DFT results

Calculations on TaGeSe$_{2}$ in P6$_{3}$/mmc with BEEF-vdW yield a volume of 23 Å³/atom. With r2SCAN+rVV10, we obtain for WCr$_{2}$PtC in P4/mmm (+1% (001) biaxial strain) a volume of 13 Å³/atom. With rVV10, we obtain for C$_{20}$H$_{28}$Br$_{2}$O$_{4}$ in P2$_{1}$/c (under 4 GPa) a volume of 8 Å³/atom. As measured, C20H28Br2O4 (P21/c) at ambient pressure has a volume of 9.72 Å³/atom (100 K, diffraction). Calculations on Cu$_{2}$HgGeSe$_{3}$Te in Cm with PET-MAD-S 1.6 (machine-learned potential) yield a volume of 25 Å³/atom.